Simulation summary

According to DFT-PBEsol, tetragonal CaCl2Cs2I2 [No. 139] (uniaxial strain ε = +1.5% along [100]) has a volume of 39.7 Å³ per atom.

At the DFT (r2SCAN) level, LiAlSe2 [P-3m1] shows a volume of 18.6 Å³ per atom.

Experimentally, unstrained GeTe (Fm-3m) has a volume of 27.16 Å³/atom (diffraction). According to mBEEF, α-GeTe ((0001) biaxial strain, ε = +0.5%) has a volume of 26.5 Å³ per atom.

At the DFT (r2SCAN) level, trigonal CdIr2Sn2 [No. 164] ((0001) biaxial strain, ε = +2%) shows a volume of 19.8 Å³ per atom.

According to r²SCAN+rVV10, HfZr3O8 [I-42m] has a volume of 11.1 Å³ per atom.

According to DFT-PBEsol, tetragonal MgNi2ScY [No. 119] has a volume of 18.4 Å³ per atom.

At the DFT (LDA) level, tetragonal Ba4ClSbTe2 [No. 139] shows a volume of 39.1 Å³ per atom.

At the DFT (r2SCAN) level, trigonal Hg2PbSSe2 [No. 156] shows a volume of 31.4 Å³ per atom.

According to SevenNet-0+D3(BJ) (machine-learned potential), tetragonal Hg2S4Si [No. 121] has a volume of 24.0 Å³ per atom.

According to HSE12, trigonal HgMn3Se2Te2 [No. 156] (remark: not the ground state) has a volume of 30.2 Å³ per atom.

At the hybrid DFT (HSE06) level, BaLu2ZnSe5 [I4/mcm] shows a volume of 24.7 Å³ per atom.

According to LAK, cubic NbTi [No. 227] has a volume of 18.6 Å³ per atom.